DFT results

PBEsol predicts that WCo2Zn (space group P4/mmm) has a density of states within about 0.2 eV of the Fermi level of 0.702 states/eV per atom, a mean Fermi velocity of 4.102 10⁵ m/s, a shear modulus (Hill average) of 111.9 GPa, a Young's modulus (Hill average) of 289.6 GPa, an elastic constant C11 of 405.3 GPa and an elastic constant C12 of 139.1 GPa.
EAM (force field) gives Fe2 Ni9 Pt1 (space group P4/mmm) an elastic constant C44 of 116.5 GPa, a Poisson's ratio (Hill average) of 0.323, a longitudinal speed of sound in a polycrystal of 5.111 km/s, a transverse speed of sound in a polycrystal of 2.614 km/s and an elastic Debye temperature of 390.2 K.
r2SCAN predicts that BaSrMg2Zn2N4 (space group Amm2) has a density of 4.361 g/cm³, a mean distance to the nearest neighbour of 1.993 Å, a lattice constant a of 5.350 Å, a lattice constant b of 5.347 Å, a lattice constant c of 12.25 Å and a mean distance from the Mg site to its first shell of neighbours of 2.497 Å.
M05-2X gives C1 Si5 (space group C222) (+4.5% biaxial strain in (010), no Poisson relaxation) a theoretical smallest direct gap of 2.530 eV.
r2SCAN gives Co1 Ge1 Mn2 (space group F-43m) (under 8 GPa) (remark: doubtful) a density of states within about 0.2 eV of the Fermi level of 0.454 states/eV per atom, a mean Fermi velocity of 2.657 10⁵ m/s, a spin polarisation near the Fermi level of 98.59 % and a largest spin moment on one atom of 3.283 μB.
PBEsol predicts that Sr2LuIn3O8 (space group R-3m) has a formation energy of -2.3 eV/atom.
r²SCAN+rVV10 gives B2 Ga2 N3 P1 (space group R3m) a theoretical band gap of 0.0 eV.
r²SCAN+D3(BJ) predicts that niobium(IV) sulfide (NbS2) (space group R-3m) (+4.5% [1-100] uniaxial strain) has a lattice constant a of 3.476 Å, a lattice constant c of 18.00 Å, a density of 4.271 g/cm³, a mean distance to the nearest neighbour of 2.477 Å, a shortest distance from S to its first shell of neighbours of 2.477 Å and a longest distance from S to its first shell of neighbours of 2.500 Å. In experiments on unstrained NbS2 (phase not stated), the density is 4.4 g/cm³.
PBEsol gives Ag1 F4 Ni1 (space group C2/m) (lattice fixed to that of PdAgF4) a magnetic moment of 0.2 μB/atom.
r2SCAN gives Mn8 Re1 W3 (space group P3m1) a refractive index at 589 nm of 2.905 and a refractive index at 193 nm of 0.994.
r²SCAN-L predicts that cubic antiperovskite Ca3GeO (space group Pm-3m) (at 2 GPa) has a theoretical band gap of 0.2 eV. Experimentally, Ca3GeO (Imma) at ambient pressure has a band gap of 0.8 eV (powder, diffuse reflectance).
TASK gives Mn1 Na2 Se4 Si1 (space group P-4) a largest spin moment on one atom of 4.476 μB.
PBEsol predicts that Al4 Cu1 Pt2 (space group C2/m) has an elastic Debye temperature of 313.8 K.
HSE06 predicts that Ir1 Ni1 Ru1 Si3 (space group Pm) has a theoretical band gap of 0.0 eV.
PBEsol predicts that Hg1 Se2 Sn1 (space group Cm) has a density of states within about 0.2 eV of the Fermi level of 0.224 states/eV per atom and a mean Fermi velocity of 5.422 10⁵ m/s.
r2SCAN predicts that CoSn (space group Pm-3m) (on the lattice of CoAl) has a mean distance to the nearest neighbour of 2.445 Å and a mean distance from the Sn site to its 8 nearest neighbours of 2.445 Å.
PBEsol gives In1 Ru4 Ti1 (space group F-43m) a volume of 15 Å³/atom.
mTASK predicts that As1 Mo3 P2 (space group R32) (42% unlike-species pairs, R32 ordering) has a density of states within about 0.4 eV of the Fermi level of 0.373 states/eV per atom.
r2SCAN gives C1 Hf2 N1 (space group C2/m) a mean distance from the Hf site to its 6 nearest neighbours of 2.287 Å.
PET-OMAD-S (machine-learned potential) predicts that Br6 Sb1 Sn1 Tl1 (space group P312) (under biaxial strain of -1.2% in the (0001) plane) has an energy relative to the unstrained cell of 0.761 meV/atom and a mean in-plane stress, positive in tension of -0.273 GPa.
DD-r²SCANH predicts that F6 N1 O2 V1 (space group Cmmm) (under 0.5 GPa) has a theoretical smallest direct gap of 7.723 eV.
PET-OMAD-S (machine-learned potential) predicts that Ga2 Pt5 Sc1 (space group I4/mmm) has a volume of 15 Å³/atom.
r2SCAN gives Ba2Bi2O7 (space group C2/m) (remark: doubtful) a hole mass (harmonic mean over directions) of 2.386 m_e.
HSE06 gives Mo1 O5 Zn2 (space group C2) a formation energy of -1.6 eV/atom.